First-principles data

MoN [Pnma]
functional: MS0
volume per atom: 10.0 Å3/atom
measured: MoN (P63mc): volume = 10.01 Å³/atom (diffraction)

C6Al2Cl10N2S4 [P-1], at 1.5 GPa
functional: r2SCAN+D3(BJ)
volume per atom: 20.0 Å3/atom
measured: C6Al2Cl10N2S4 (P-1) at ambient pressure: volume = 22.63 Å³/atom (293 K, diffraction)

PuRh$_3$ [Pm$\bar{3}$m], (111) in-plane biaxial strain of +3.6%
functional: SG4
volume per atom: 15.7 Å3/atom
measured: unstrained PuRh3 (Pm-3m): volume = 16.51 Å³/atom (diffraction)

Ba$_2$PtNiS$_6$ [Fm$\bar{3}$m], pressure: 3 GPa
functional: PET-MAD-S 1.6 (machine-learned potential)
volume per atom: 20.6 Å3/atom

Cd$_4$SSe$_2$Te [P4/mmm]
functional: SG4
volume per atom: 22.9 Å3/atom

Ag$_4$CuAuTa$_2$Te$_8$ [I$\bar{4}$m2]
functional: DFT (PBEsol)
volume per atom: 29.9 Å3/atom

ordered HgSe$_{0.6}$Te$_{0.4}$ [Imm2], pressure: 2 GPa
functional: DFT (PBEsol)
volume per atom: 30.0 Å3/atom

Na$_2$Se [P6$_3$/mmc]
functional: DFT (PBEsol)
volume per atom: 22.5 Å3/atom
measured: Na2Se (Fm-3m): volume = 26.31 Å³/atom (diffraction)

V$_2$MoNi [P4/mmm], pressure: 3 GPa
functional: PET-OMat-S (machine-learned potential)
volume per atom: 13.2 Å3/atom

InGa$_3$Al$_3$As$_7$ [R3m], (0001) in-plane biaxial strain of -1.5%
functional: r2SCAN+D4
volume per atom: 22.8 Å3/atom

ordered NbAl$_{0.5}$Ga$_{0.5}$ [Fdd2]
functional: DFT (PBEsol)
volume per atom: 16.4 Å3/atom

Rh$_2$CoBi [I4/mmm]
functional: r2SCAN meta-GGA
volume per atom: 15.5 Å3/atom

CoIn3 [P42/mnm], +0.75% uniaxial strain along [110]
functional: PET-OMat-S (machine-learned potential)
volume per atom: 21.2 Å3/atom
measured: unstrained CoIn3 (P42/mnm): volume = 20.68 Å³/atom (diffraction)

Hf$_2$AuAs$_4$ [P$\bar{4}$m2]
functional: DFT (PBEsol)
volume per atom: 18.8 Å3/atom

Zn$_2$PtO$_4$ [Imma], Imma-ordered, unlike-pair fraction 62%
functional: DFT (PBEsol)
volume per atom: 10.9 Å3/atom

IrNiAg$_3$Ru$_2$ [Cm]
functional: DFT (PBEsol)
volume per atom: 14.5 Å3/atom

zircon-type LuPO4 [I41/amd]
functional: HSE06 hybrid DFT
volume per atom: 11.6 Å3/atom
measured: volume = 11.44 Å³/atom (298 K, diffraction)

Tl2S [P-3m1]
functional: DFT (PBEsol)
remark: doubtful: it relaxed to a cell whose proportions differ from the given one's by over 8%
volume per atom: 29.1 Å3/atom
measured: volume = 28.71 Å³/atom (diffraction)

CsUCuSe3 [Cmcm], +0.5% biaxial strain in the (100) plane
functional: DFT (PBEsol)
volume per atom: 28.1 Å3/atom
measured: unstrained CsUCuSe3 (Cmcm): volume = 29.22 Å³/atom (153 K, diffraction)

CuAgB$_2$Se$_4$ [I$\bar{4}$], (001) in-plane biaxial strain of +0.5%
functional: DFT (PBEsol)
volume per atom: 17.7 Å3/atom

Nb2O5 [P-1], at 16 GPa
functional: rev-vdW-DF2
volume per atom: 10.4 Å3/atom
measured: Nb2O5 (C2/c) at ambient pressure: volume = 11.91 Å³/atom (diffraction)

Hg2SSe [R3m], R3m order with 38% unlike pairs
functional: DFT (PBEsol)
volume per atom: 27.2 Å3/atom

CrWB$_4$ [P6/mmm]
functional: MS-PBEl
remark: doubtful
volume per atom: 8.4 Å3/atom

RbB$_3$S$_5$ [P1]
functional: DFT (PBEsol)
volume per atom: 21.5 Å3/atom

Pb4MnSe2Te3 [I4mm], +1.2% biaxial strain in the (001) plane
functional: MACE-MPA-0 (machine-learned potential)
remark: not the ground state
volume per atom: 32.1 Å3/atom

Bi2Te3 [Fdd2], -1% biaxial strain in the (100) plane
functional: PET-OMat-S (machine-learned potential)
remark: doubtful: it relaxed to a cell whose proportions differ from the given one's by over 8%
volume per atom: 38.5 Å3/atom
measured: unstrained Bi2Te3 (R-3m): volume = 33.95 Å³/atom (diffraction)

Sc$_2$ZnSnN$_4$ [Pm]
functional: r2SCAN meta-GGA
volume per atom: 14.0 Å3/atom

ordered MnAl$_{1.5}$Ga$_{1.5}$ [C222], (001) in-plane biaxial strain of -1.2%
functional: DFT (PBEsol)
volume per atom: 13.5 Å3/atom

stannite Cu$_2$HgGeS$_4$ [I$\bar{4}$2m], uniaxial [100] strain of +1%
functional: PBEsol+SOC
volume per atom: 19.4 Å3/atom
measured: unstrained Cu2HgGeS4 (I-42m): volume = 19.84 Å³/atom (diffraction)

Cu2GaAlS4 [I-4], -3% uniaxial strain along [110]
functional: DFT (PBEsol)
volume per atom: 18.0 Å3/atom

Sc$_4$TiCd$_5$ [P4/mmm]
functional: TM
volume per atom: 20.8 Å3/atom

LiSc2CSn [P4/mmm]
functional: DFT (PBEsol)
volume per atom: 17.0 Å3/atom